[r2SCAN meta-GGA] InScO3 in R3m: volume = 12.9 Å³/atom
[GGA-PBEsol] Mo2MnCr2Fe in C2/m: volume = 12.2 Å³/atom
[GGA-PBEsol] Ba2CaB2Se5S in P1: volume = 26.0 Å³/atom
[r²SCAN+D3(BJ)] Heusler TiPd2Sn in Fm-3m: volume = 16.2 Å³/atom
[r2SCAN meta-GGA] Ba2YTaO6 in I4/m: volume = 15.1 Å³/atom
[GGA-PBEsol] CsSnSb in P63mc: volume = 40.3 Å³/atom
[GGA-PBEsol] Y5CuGa4 in P4/mmm: volume = 21.6 Å³/atom
[GGA-PBEsol] TiNi3Zn2 in P4/mmm: volume = 12.0 Å³/atom
[GGA-PBEsol] lutetium pyrosilicate (Lu2Si2O7) in P21/c: volume = 12.4 Å³/atom [measured: Lu2Si2O7 (C2/m): volume 12.51 Å³/atom (293 K, diffraction)]
[DFT-LDA] Pt3TiNi2Al9 in R3: volume = 15.3 Å³/atom
[GGA-PBEsol] ZrPdSn in Pnma: volume = 19.2 Å³/atom [measured: ZrPdSn (F-43m): volume 21.05 Å³/atom (diffraction)]
[HSE06 hybrid DFT] CoNiInSb in Pmma (remark: doubtful): volume = 17.6 Å³/atom
[GGA-PBEsol] Ta2WPt in Ama2: volume = 16.5 Å³/atom
[DFT-LDA] Cs2NbI6 in Fm-3m: volume = 37.9 Å³/atom
[r²SCAN+SOC] Nb2VSi2 in P4/mbm: volume = 15.0 Å³/atom
[MACE-MPA-0 (machine-learned potential)] BaAuO2 in C2/m: volume = 23.9 Å³/atom
[GGA-PBEsol] SrCdCr2O8 in I-4m2: volume = 14.0 Å³/atom
[r2SCAN meta-GGA] FePd2Al4 in R-3m: volume = 14.6 Å³/atom
[r2SCAN meta-GGA] Co3Ag2PdSb6 in R-3: volume = 19.5 Å³/atom
[r2SCAN meta-GGA] HfZrCSb in P-3m1: volume = 17.7 Å³/atom
[MACE-MPA-0 (machine-learned potential)] HfTiMo2N2 in Imma: volume = 12.5 Å³/atom
[GGA-PBEsol] osmium disilicide (OsSi2) in Cmce: volume = 14.0 Å³/atom
[GGA-PBEsol] Ag2HgGeTe4 in I-4: volume = 31.1 Å³/atom
[r²SCAN+D3(BJ)-ATM] alpha2-trititanium aluminide: volume = 16.3 Å³/atom [measured: volume 16.72 Å³/atom (300 K, diffraction)]
[MACE-MPA-0 (machine-learned potential)] YGa3Al2N6 in P2: volume = 12.3 Å³/atom
[HSE06 hybrid DFT] Pb4Cd2Te5Se in C2/m: volume = 31.7 Å³/atom
[r²SCAN+D3(BJ)] CaSb2O4 in C2/m: volume = 16.4 Å³/atom
[MACE-MPA-0 (machine-learned potential)] MnIrCoSi in Imm2: volume = 12.5 Å³/atom
[PET-OMat-S (machine-learned potential)] SrMgHfZrSb4 in P-1: volume = 28.2 Å³/atom
[SevenNet-l3i5 (machine-learned potential)] VFe2Pt2 in C2/m (remark: doubtful: it relaxed to a cell whose proportions differ from the given one's by over 8%): volume = 13.2 Å³/atom
[MACE-MPA-0+D3(BJ) (machine-learned potential)] RuAg2O5 in I4mm: volume = 14.8 Å³/atom
[GGA-PBEsol] Pb4Sn4Se2Te3S3 in C2/m: volume = 28.2 Å³/atom